Simulation summary

rVV10 gives L10 CoPt (P4/mmm) a density of states within about 0.2 eV of the Fermi level of 1.110 states/eV per atom, a mean Fermi velocity of 3.876 10⁵ m/s, a spin polarisation near the Fermi level of -62.37 % and a largest spin moment on one atom of 1.850 μB. Experimentally, it has an ordered moment of 1.7 μB (for Co, on a powder).

LDA gives titanium(IV) oxide-II(100) surface (thickness t = 9.0 Å) an electron affinity of 5.7 eV. Measurements on TiO2 (rutile, P42/mnm) find an electron affinity of 4 eV (single crystal, vacuum-reduced n-type, derived using Au work function 4.9 eV, Au Schottky barrier height).

PBE0@PBE gives the (0001) surface of GaAlO3 (R-3) (8.8 Å film) a calculated smallest direct gap of 6.279 eV. When GaAlO3 (alloy, R-3c) is measured, the band gap is 6.45 eV (film, XPS energy-loss onset).

HSE06@PBE predicts that a neutral S vacancy in Mo2SSe3 (P3m1) (under -1% of biaxial strain in the (0001) plane, 24-atom cell) has a calculated widest gap near the Fermi level of 0.566 eV and a calculated gap between filled and empty levels of 0.566 eV.